Computed values

[PBEsol] Ca2Fe2OS2F2 [I4/mmm] (remark: without LO-TO splitting): highest-frequency Γ mode without LO–TO splitting = 589 1/cm
[r2SCAN] Ir-Pt-Ni compound Ir2PtNi [I-4m2], (001) biaxial strain, ε = +1.5%: (001) out-of-plane strain = -1.426 %
[PBEsol] Ba2RuRhGe2 (barium ruthenium rhodium germanide) [P-4m2]: density = 6.774 g/cm^3, mean distance to the closest neighbouring atom = 2.749 angstrom, lattice parameter a = 4.291 angstrom, c-axis lattice parameter = 8.305 angstrom, ⟨dNN⟩ (Ba site, 8-fold coordination) = 3.322 angstrom
[HSE06] CoPSe (cobalt phosphoselenide) [P213]: volume = 14.3 A^3/atom
[r2SCAN] ScZnAlO4 (scandium zinc aluminum oxide) [R3m], under uniaxial strain of +1.2% in the [0001] direction: mean transverse strain ε_trans = -0.357 %
[HSEsol] Cu2YGaSe4 [I-42m], on the lattice of Cu2InGaSe4: computed minimum direct energy gap = 2.219 eV
[rev-vdW-DF2] SnTe (stannous telluride) [Pnma]: volume = 31.9 A^3/atom; vs expt.: SnTe (Fm-3m): volume = 31.45 Å³/atom (diffraction)
[PET-MAD-S 1.6 (machine-learned potential)] Sc-Au-In compound Sc4AuIn3 [P4/mmm]: B0 = 65 GPa